Simulation summary

PBE0 predicts that PbGe2Cl6 (C2/m) (-2% uniaxial strain along [100]) has a theoretical smallest direct gap of 4.422 eV. r²SCAN gives cobalt niobate (P4<sub>2</sub>/mnm, tetragonal) a cell volume per atom of 11.4 Å³ per atom. Experiment gives CoNb2O6 (Pbcn) a volume of 11.32 Å³/atom (diffraction). PBEsol predicts that Fe<sub>6</sub>Mn<sub>5</sub>Ni (Immm, orthorhombic) (in the Fe<sub>6</sub>Pt<sub>5</sub>Ni lattice) has a mean distance to the closest neighbouring atom of 2.618 Å and an average nearest-neighbor distance at the 12-coordinate Mn site of 2.641 Å. rev-vdW-DF2 predicts that TaTi7N4 (P3m1) has an electronic DOS in a window of about ±0.4 eV centered on the Fermi energy of 0.714 states/eV per atom. PET-MAD-S 1.6+D3(BJ) (machine-learned potential) gives LiCdCl3 (C2/m) a cell volume per atom of 24.3 Å³ per atom. r²SCAN gives monoclinic ordered CdS₀.₂Se₀.₂Te₀.₆ (Cm, #8) (+4.5% biaxial strain in the (001) plane, other dimensions held) a ⟨σ<sub>∥</sub>⟩ (tension positive) of 3.644 GPa. LAK predicts that face-centered cubic tantalum (remark: doubtful: it includes the strain energy of another functional's geometry) has an energy per atom referenced to the Cccm structure of 108.8 meV/atom. evGW@r2SCAN predicts that cubic perovskite rubidium calcium hydride (+2.4% (001) biaxial strain) has a theoretical smallest direct gap of 7.408 eV. PBEsol predicts that CoFe<sub>4</sub>Mn<sub>2</sub>Ni<sub>5</sub> (Pmm2, orthorhombic) (+1% axial strain in the [010] direction) has a lattice parameter along the a axis of 2.440 Å, a lattice constant b of 3.551 Å, a cell parameter along the c axis of 14.68 Å, a ρ of 8.952 g/cm^3, a mean distance to the closest neighbouring atom of 2.420 Å and a distance from cobalt to the closest atom in its first coordination shell of 2.388 Å. HSE06 gives silver aluminum selenide (P-4m2, tetragonal) (+3% (001) biaxial strain) a lattice parameter along the a axis of 4.064 Å, a cell parameter along the c axis of 6.129 Å, a ρ of 4.803 g/cm^3, a mean distance to the closest neighbouring atom of 2.493 Å, a distance from aluminum to the closest atom in its first coordination shell of 2.436 Å and a longest Al–X distance (X = first-shell neighbor) of 2.436 Å. Measurements on unstrained AgAlSe2 (chalcopyrite, I-42d) find a density of 5.07 g/cm³ (X-ray). r2SCAN+SOC predicts that MgMnRh<sub>2</sub> (Fm-3m, cubic) (in the MgTaRh<sub>2</sub> lattice) has a magnetic moment of 1.08 μB/atom. PBE0 predicts that Ag<sub>2</sub>RaS<sub>4</sub>Si (I222, orthorhombic) has a theoretical electronic band gap of 2.76 eV. HSE06 gives AgIrCu2Al2 (Fmm2) (on the lattice of RuIrCu2Al2) a theoretical electronic band gap of 0.00 eV. HSE06 predicts that Cd<sub>2</sub>GeN<sub>4</sub>Si (I-42m, tetragonal) (+3% (001) biaxial strain) has a theoretical smallest direct gap of 1.676 eV. PBEsol predicts that Cl<sub>5</sub>MnSc (C2/c, monoclinic) (spin spiral with a rotation angle of 90°) has a mean distance to the closest neighbouring atom of 2.364 Å. optB86b-vdW predicts that Al<sub>2</sub>CoPt (P2<sub>1</sub>, monoclinic) has a theoretical electronic band gap of 0.00 eV.